Simulation summary

At the Boltzmann equation in r²SCAN+rVV10 level, monoclinic FePS3 (iron phosphorus trisulfide) (C2/m, no. 12) (remark: without scattering by spins) shows a ratio of maximum to minimum directional lattice thermal conductivity at 300 K from the Boltzmann transport equation with the r2SCAN functional of 2.24, a lattice thermal conductivity along the least conductive direction at 300 K (BTE, r2SCAN) of 1.32 W/mK and an average lattice thermal conductivity at 300 K (r2SCAN+rVV10) of 2.4 W/mK. In the lab, it shows a thermal conductivity of 0.85 W/(m K) (single crystal, along c, 300 K, time-resolved magneto-optical Kerr effect). At the Boltzmann equation in r²SCAN level, triclinic Al10NiMgTl2F36 (P-1, no. 2) (remark: without scattering by spins) shows a ratio of maximum to minimum directional lattice thermal conductivity at 300 K from the Boltzmann transport equation with the r2SCAN functional of 1.34, a lattice thermal conductivity along the least conductive direction at 300 K (BTE, r2SCAN) of 2.25 W/mK and a κl,avg at T = 300 K (r²SCAN) of 2.68 W/mK. According to Boltzmann equation in r²SCAN, rhombohedral Ga2In6Sr3BaGe15 (R3, no. 146) (temperature: 300) has a ratio of maximum to minimum directional lattice thermal conductivity at 300 K from the Boltzmann transport equation with the r2SCAN functional of 1.00, a mean fractional phonon linewidth at T = 300 K from r²SCAN Boltzmann transport calculations of 3.84 % and a Wigner coherence term as a fraction of the total lattice thermal conductivity at 300 K (r2SCAN, Boltzmann transport) of 51.69 %. According to Boltzmann equation in r²SCAN, tetragonal AlMg30CuO32 (P4/mmm, no. 123) has a ratio of maximum to minimum directional lattice thermal conductivity at 300 K from the Boltzmann transport equation with the r2SCAN functional of 1.02, a lattice thermal conductivity along the least conductive direction at 300 K (BTE, r2SCAN) of 20.10 W/mK, a mean fractional phonon linewidth at T = 300 K from r²SCAN Boltzmann transport calculations of 0.93 % and a κl,avg at T = 300 K (r²SCAN) of 20.3 W/mK. According to Boltzmann equation in r²SCAN, orthorhombic GaGd3O6 (Cmc21, no. 36) (remark: without scattering by spins) has a ratio of maximum to minimum directional lattice thermal conductivity at 300 K from the Boltzmann transport equation with the r2SCAN functional of 1.52, a lattice thermal conductivity along the least conductive direction at 300 K (BTE, r2SCAN) of 4.05 W/mK and a directionally averaged lattice thermal conductivity κL at 300 K from the r2SCAN phonon BTE of 5.01 W/mK. As measured, it has a thermal conductivity of 3.2 W/(m K) (polycrystal, 98% dense, 295 K, laser flash). At the Boltzmann equation in r²SCAN level, monoclinic Ir2MnSe4 (C2/m, no. 12) (remark: without scattering by spins) shows a ratio of maximum to minimum directional lattice thermal conductivity at 300 K from the Boltzmann transport equation with the r2SCAN functional of 5.52, a lattice thermal conductivity along the least conductive direction at 300 K (BTE, r2SCAN) of 1.45 W/mK and a κl,avg at T = 300 K (r²SCAN) of 5.4 W/mK.